formula; symmetry; system; measured; functional; result
Ta2CS; R-3m, no. 166; -; -; DFT (PBEsol); "a 3.233 Å; c lattice constant 17.86 Å; volumetric mass density 12.51 g/cm3; mean distance to the closest neighbouring atom 2.287 Å; shortest interatomic distance d_min 2.169 Å"
AlInN2; Cm, no. 8; substitutional P on the N site (site 3 of 4), on 1 of 16 sublattice sites; -; DFT (r2SCAN); "a 12.33 Å; length of lattice vector b 3.335 Å; c lattice constant 5.846 Å; average distance from the dopant site to its 4 nearest neighbors 2.317 Å; per-atom volume change ΔV/V0 3.860 %"
face-centered cubic Au; -; -; a = 4.07 Å (face-centered cubic, 293 K, printed as angstrom, possibly old kX scale), density 19.32 g/cm³ (ccp, 293 K); DFT (PBE); "a 4.174 Å; volumetric mass density 17.99 g/cm3; mean distance to the closest neighbouring atom 2.952 Å; average nearest-neighbor distance around Au (CN = 12) 2.952 Å"
RbLi2H3; P-3m1; -; -; DFT (r2SCAN); "a 3.301 Å; c lattice constant 8.456 Å"
YNi2Si2; I4/mmm, no. 139; -; a = 3.959, c = 9.55 Å (diffraction); DFT (PBEsol); "a 3.925 Å; c lattice constant 9.450 Å; volumetric mass density 5.987 g/cm3; mean distance to the closest neighbouring atom 2.428 Å; shortest interatomic distance d_min 2.279 Å"
RuNi6Al7; P4/mmm, no. 123; substitutional Fe on the Ni site (site 1 of 3), dopant: Fe, 16.7%; -; DFT (PBE); "a 2.950 Å; c lattice constant 19.78 Å; average distance from the dopant site to its 14 nearest neighbors 2.664 Å; per-atom volume change ΔV/V0 -0.447 %"
3R-MoTe2; R3m, no. 160; substitutional Fe on the Mo site, dopant: Fe, 14.3%; -; rev-vdW-DF2; "a 3.542 Å; c lattice constant 21.03 Å; average distance from the dopant site to its 6 nearest neighbors 2.613 Å; per-atom volume change ΔV/V0 -0.370 %"
SnPt3S6Se2; P3m1; Sb substituting for Se (site 2 of 2), 1 in 6; -; PBE+D3(BJ); "a 3.666 Å; c lattice constant 19.91 Å; average distance from the dopant site to its 3 nearest neighbors 2.600 Å; per-atom volume change ΔV/V0 0.202 %"
SiGe; Cm, no. 8; substitutional Co on the Si site (site 4 of 6), dopant: Co, 16.7%; -; DFT (PBE); "a 16.82 Å; length of lattice vector b 3.983 Å; c lattice constant 7.905 Å; average distance from the dopant site to its 4 nearest neighbors 2.271 Å; per-atom volume change ΔV/V0 -2.788 %"
W2SiGe3; Amm2, no. 38; -; -; DFT (PBE); "a 4.688 Å; length of lattice vector b 4.689 Å; c lattice constant 8.183 Å; volumetric mass density 11.33 g/cm3; mean distance to the closest neighbouring atom 2.673 Å; shortest interatomic distance d_min 2.651 Å"
GaAlN2; R3m; -; -; DFT (PBE); "a 3.164 Å; c lattice constant 15.50 Å"
SnHf2SiO8; Pmmm, no. 47; substitutional Al on the Hf site (site 2 of 2), on 1 of 6 sublattice sites; -; DFT (PBE); "a 3.085 Å; length of lattice vector b 6.617 Å; c lattice constant 6.682 Å; average distance from the dopant site to its 6 nearest neighbors 2.019 Å; per-atom volume change ΔV/V0 -2.205 %"
Cs2O; R-3m, no. 166; -; a = 4.256, c = 18.99 Å (X-ray powder diffraction); DFT (PBE); "a 4.250 Å; c lattice constant 22.79 Å"
HfSnSe4; -; 2D form; -; DFT (PBEsol); "a 3.690 Å; length of lattice vector b 6.665 Å; thickness t measured between outermost atomic centres 3.179 Å"
MgPbSn2O6; R3, no. 146; substitutional Cl on the O site (3-fold site), on 1 of 18 sublattice sites; -; DFT (PBE); "a 5.679 Å; c lattice constant 15.32 Å; average distance from the dopant site to its 3 nearest neighbors 2.689 Å; per-atom volume change ΔV/V0 5.647 %"
WIrO4; P-421m, no. 113; substitutional Nb on the W site, dopant: Nb, 25%; -; DFT (PBEsol); "a 4.631 Å; c lattice constant 6.220 Å; average distance from the dopant site to its 6 nearest neighbors 2.004 Å; per-atom volume change ΔV/V0 0.661 %"